PtZn3 (P63/mmc) was studied in r2SCAN, where its density of states within about 0.2 eV of the Fermi level equals 0.284 states/eV per atom.
Sr2RuGa (R3m, No. 160) was studied in r2SCAN+rVV10, where its volume equals 32.5 Å³ per atom.
Pt5Ge (C2/m) was studied in PBEsol, where its elastic Debye temperature equals 210.5 K.
YMoB4 (P6/mmm, No. 191) was studied in PBEsol, where its formation energy equals -0.59 eV per atom.
MnP-type ZrTe was studied in PBEsol, where its density of states within about 0.2 eV of the Fermi level equals 0.407 states/eV per atom.
Within PET-OMAD-S (machine-learned potential), Cu2ZnPbS4 (I-4) is found to have a volume of 20.1 Å³ per atom.
Li2MgZn (Fm-3m, No. 225) was studied in HSE12s, where its density of states within about 0.2 eV of the Fermi level equals 0.331 states/eV per atom, its mean Fermi velocity equals 10.48 10⁵ m/s, its shear modulus (Hill average) equals 17.02 GPa, its Young's modulus (Hill average) equals 42.81 GPa, its elastic constant C11 equals 37.34 GPa and its elastic constant C12 equals 25.49 GPa.
ZnCdAl2Ga2O8 (C2/m, No. 12) was studied in PBEsol, where its calculated band gap equals 1.74 eV.
Rb2NaHgF6 (Fm-3m, No. 225) (on the lattice of Rb2NaZnF6) was studied in PBEsol (remark: doubtful: the average over energy may be far from the value at the Fermi level itself, and can even change the other way), where its density of states within about 0.2 eV of the Fermi level equals 0.809 states/eV per atom.
Within WC, SiGe7 (I-42m, No. 121) is found to have a calculated smallest direct gap of 0.279 eV.
HfLiZn (P-6m2, No. 187) was studied in r2SCAN, where its formation energy equals 0.04 eV per atom.
BiO2 (C2/c, No. 15) (-1.6% uniaxial strain along [100]) was studied in PET-OMat-S (machine-learned potential) (remark: without LO-TO splitting), where its highest zone-center phonon frequency equals 636 cm⁻¹.
Within r2SCAN, K4H2ClBr (P2/m, No. 10) (-1.5% biaxial strain in the (001) plane) (remark: without LO-TO splitting) is found to have a highest zone-center phonon frequency of 636 cm⁻¹.
Heusler TiCo2Al (+3.6% biaxial strain in the (001) plane) was studied in PBEsol (remark: without LO-TO splitting), where its highest zone-center phonon frequency equals 372 cm⁻¹.
MgSc2Se4 (I-42m) (on the lattice of MgAl2Se4) was studied in DD-r2SCANH, where its calculated smallest direct gap equals 3.427 eV. In the lab, unstrained MgSc2Se4 (Fd-3m) shows a band gap of 2.3 eV (powder, optical absorption).
MgCu2Se2 (P-3m1, No. 164) was studied in LDA, where its hole mass (harmonic mean over directions) equals 0.581 m_e.
LuPd4In (F-43m, No. 216) was studied in SevenNet-0 (machine-learned potential), where its longitudinal speed of sound in a polycrystal equals 4.051 km/s, its transverse speed of sound in a polycrystal equals 1.581 km/s and its elastic Debye temperature equals 203.3 K.
Within PBEsol, Rb2PdC2 (P-3m1) is found to have a calculated smallest direct gap of 1.516 eV. Experimentally, it has a smallest direct gap of 2.77 eV (powder, diffuse reflectance).
Within WC, LaMnSi3 (I4mm, No. 107) is found to have a volume of 17.2 Å³ per atom.
Al3BN2P2 (P-4m2, No. 115) was studied in PBEsol (remark: doubtful: the gap is so narrow that the bands may be inverted), where its hole mass (harmonic mean over directions) equals 0.422 m_e.
Within HSE06, CaRhNiPb2 (I-4m2) is found to have a density of states within about 0.2 eV of the Fermi level of 0.468 states/eV per atom.
InAl5N6 (P31m, No. 157) was studied in r2SCAN, where its formation energy equals -1.36 eV per atom.
CaZn3Al (I4mm, No. 107) (at 2 GPa) was studied in PBEsol (remark: without LO-TO splitting), where its highest zone-center phonon frequency equals 322 cm⁻¹.
Within PET-OMAD-S (machine-learned potential), SnZrI6 (R-3) (remark: without LO-TO splitting) is found to have a highest zone-center phonon frequency of 160 cm⁻¹.
Nb6RhAu (Pm-3, No. 200) was studied in HSE03, where its bulk modulus equals 210 GPa.
Ba2Au3Ga (Pmm2) was studied in BEEF-vdW, where its density of states within about 0.2 eV of the Fermi level equals 0.582 states/eV per atom.
Ba2SnPbO6 (C2/m, No. 12) (+1% uniaxial strain along [100]) was studied in DD-r2SCANH, where its calculated smallest direct gap equals 1.857 eV.
Within r2SCAN, Ba2GeSiN4 (I-4, No. 82) (remark: without LO-TO splitting) is found to have a highest zone-center phonon frequency of 885 cm⁻¹.
Ba2CuZn (R3m, No. 160) (at 3 GPa) was studied in PBEsol (remark: without LO-TO splitting), where its highest zone-center phonon frequency equals 179 cm⁻¹.
Sr6GeO8 (Fm-3m, No. 225) was studied in r2SCAN+D3(BJ)-ATM, where its hole mass (harmonic mean over directions) equals 1.333 m_e.
Ba3CaMg2 (P4/mmm) was studied in r2SCAN, where its lattice constant a equals 4.359 Å, its lattice constant c equals 14.62 Å, its density equals 2.993 g/cm³ and its mean distance to the nearest neighbour equals 3.849 Å.
Cd4HgS3Se2 (Imm2) was studied in HSE06, where its calculated smallest direct gap equals 1.403 eV.